{"formula": "CaPb4Pd", "sg": "Cmcm", "xc": "PET-OMat-S (machine-learned potential)", "remark": "without LO-TO splitting", "highest zone-center phonon [cm⁻¹]": 132}
{"formula": "AlCo2Ti", "sg": "P4/mmm", "xc": "DFT (PBEsol)", "volume [Å³ per atom]": 11.9}
{"formula": "Pb2SnTe4Zn", "sg": "R-3m", "xc": "SCAN", "density of states within about 0.2 eV of the Fermi level [states/eV per atom]": 0.060}
{"formula": "AsBiRb2Sn2", "sg": "P3m1", "case": "at the lattice parameters of Rb2Sn2SbBi", "xc": "DFT (PBEsol)", "bulk modulus [GPa]": 17}
{"formula": "Pt4Sb6Sr", "sg": "C2/c", "xc": "MACE-MPA-0 (machine-learned potential)", "remark": "without LO-TO splitting", "highest zone-center phonon [cm⁻¹]": 182}
{"formula": "B4MgSi", "sg": "P6/mmm", "xc": "mBEEF", "formation energy [eV per atom]": 0.21}
{"formula": "Hf3SSe3Te2", "sg": "Cm", "case": "(100) in-plane biaxial strain of +0.8%", "xc": "r²SCAN+D3(BJ)", "energy relative to the unstrained cell [meV/atom]": 0.610, "mean in-plane stress, positive in tension [GPa]": 0.504}
{"formula": "Ac2HfN2S2", "sg": "I4/mmm", "case": "+3% uniaxial strain along [001], other dimensions held", "xc": "DFT (PBEsol)", "electron effective mass [electron masses]": 0.41}
{"formula": "C12H16NiO2S8", "sg": "P-1", "expt.": "volume = 12.35 Å³/atom (150 K, diffraction)", "xc": "rVV10", "volume [Å³ per atom]": 12.1}
{"formula": "Al3CuNiPt3", "sg": "I4mm", "case": "(100) in-plane biaxial strain of +1%", "xc": "EAM (force field)", "volume [Å³ per atom]": 14.4}
{"formula": "Sc3AsS", "sg": "P21/m", "xc": "DFT (r2SCAN)", "volume [Å³ per atom]": 20.4}
{"formula": "GeSi5Ta3", "sg": "C2", "xc": "DFT (r2SCAN)", "density [g/cm³]": 9.505, "mean distance to the nearest neighbour [Å]": 2.565, "lattice constant a [Å]": 4.808, "lattice constant b [Å]": 8.340, "lattice constant c [Å]": 6.586, "β of the conventional cell [°]": 90.10}
{"formula": "Al2SSe2", "sg": "I41md", "case": "-3.6% uniaxial strain along [110], other dimensions held", "xc": "hybrid DFT (HSE06)", "calculated band gap [eV]": 3.45}
{"formula": "NiOZr3", "sg": "Cmcm", "case": "+0.5% uniaxial strain parallel to [100]", "xc": "PBEsol+DMFT", "largest lasting moment of a d shell in the paramagnet [μB]": 0.054, "largest instantaneous moment of a d shell [μB]": 1.059, "mass enhancement of the quasiparticles": 1.057}
{"formula": "Mo8Ni", "sg": "I4/mmm", "xc": "MACE-MPA-0 (machine-learned potential)", "lowest optical phonon at the zone centre (negative if imaginary) [cm⁻¹]": 79.23}
{"formula": "C6H6O4", "sg": "P21", "case": "2 GPa", "expt.": "C6H6O4 (P21): a = 5.753, b = 7.029, c = 7.815 Å (single crystal, 173 K, single-crystal X-ray diffraction, on the paper's own axes)", "xc": "r²SCAN+D3(BJ)", "lattice constant a [Å]": 5.303, "lattice constant b [Å]": 6.950, "lattice constant c [Å]": 7.160, "density [g/cm³]": 1.795, "mean distance to the nearest neighbour [Å]": 1.162, "shortest distance from H to its first shell of neighbours [Å]": 1.075}
{"formula": "La2Au4Zn2AlGa", "sg": "C222", "case": "+5.4% shear strain between [100] and [010]", "xc": "PBEsol+D3", "remark": "doubtful: the k-mesh, or the interpolation on it, may be too coarse", "density of states within about 0.2 eV of the Fermi level [states/eV per atom]": 0.649}
{"formula": "LiAcFeH6", "sg": "P3m1", "xc": "DFT (PBEsol)", "density [g/cm³]": 5.700, "mean distance to the nearest neighbour [Å]": 1.720, "lattice constant a [Å]": 4.701, "lattice constant c [Å]": 4.503, "mean distance from the Li site to its 9 nearest neighbours [Å]": 2.244}
{"formula": "B2 CoFe", "sg": "Pm-3m", "expt.": "saturation moment per atom = 2.42 μB (magnetization)", "xc": "DFT (PBEsol)", "magnetic moment [μB per atom]": 2.25}
{"formula": "Li5PS", "sg": "P4/mmm", "xc": "MACE-MPA-0 (machine-learned potential)", "lowest optical phonon at the zone centre (negative if imaginary) [cm⁻¹]": 132.8}
{"formula": "MnNbNi2", "sg": "I4/mmm", "case": "at the lattice parameters of MoMnNi2", "xc": "DFT (PBEsol)", "magnetic moment [μB per atom]": 0.52}
{"formula": "ordered CaTe0.75S0.25", "sg": "Pm-3m", "xc": "DFT (r2SCAN)", "volume [Å³ per atom]": 30.5}
{"formula": "Sr2NiSeO6", "sg": "I4/m", "case": "on the lattice of Sr2NiTeO6", "xc": "LDA+U", "magnetic moment [μB per atom]": 0.20}
{"formula": "CaInRh", "sg": "Pnma", "xc": "DFT (r2SCAN)", "bulk modulus [GPa]": 77}